Simulation summary

Crystal, Symmetry, System, Functional, Remark, Result, experiment
Nb3O8V, #65, -, DFT-r2SCAN, not the ground state, DOS within ~0.4 eV of EF 0.286 states/eV per atom; spin polarisation in the vicinity of the Fermi level 59.35 %; largest local magnetic moment (spin contribution) 1.775 μB, -
LaMnSi, #129, antiferromagnetic order between adjacent (001) planes, DFT (LDA), -, DOS within ~0.4 eV of EF 0.996 states/eV per atom; largest local magnetic moment (spin contribution) 1.654 μB, "LaMnSi (P4/nmm): ordered moment 3.27 μB (powder, for Mn, 1.4 K, neutron diffraction)"
Al2Co, #123, -, optB86b-vdW, -, DOS within ~0.4 eV of EF 0.454 states/eV per atom; maximum zone-centre vibrational frequency of the computational cell 412.8 1/cm, -
Mo4NbP6Ta, #8, -, DFT-PBEsol, "doubtful: the average over energy may be far from the value at the Fermi level itself, and can even change the other way", DOS within ~0.4 eV of EF 0.430 states/eV per atom, -
Nb3ReS4Se4, #156, -, DFT-r2SCAN, -, DOS within ~0.4 eV of EF 0.654 states/eV per atom, -
HfSe8TiZr2, #160, at 6 gigapascals, revTPSS, -, DOS within ~0.4 eV of EF 0.394 states/eV per atom, -
TiMoRu2Si2, Pmc21, -, DFT (LDA), -, DOS within ~0.4 eV of EF 0.740 states/eV per atom, -
VSi, Cmmm, -, PBE+D2, -, DOS within ~0.4 eV of EF 0.735 states/eV per atom, -
Co2NiPdSi8, #12, -, DFT (LDA), -, DOS within ~0.4 eV of EF 0.209 states/eV per atom, -
Hf3NbSe2Te6, #156, -, vdW-DF2, -, DOS within ~0.4 eV of EF 0.458 states/eV per atom, -
HfSi2Zr, #14, "+3% uniaxial deformation along [001], cell otherwise fixed", DFT-PBEsol, -, DOS within ~0.4 eV of EF 0.300 states/eV per atom; total energy per atom referenced to zero strain 12.67 meV/atom; uniaxial stress (tension positive) 7.663 GPa, -
Li2MnO8Ta3, #160, -, DFT-PBEsol, -, DOS within ~0.4 eV of EF 0.289 states/eV per atom; spin polarisation in the vicinity of the Fermi level 5.46 %; largest local magnetic moment (spin contribution) 4.124 μB, -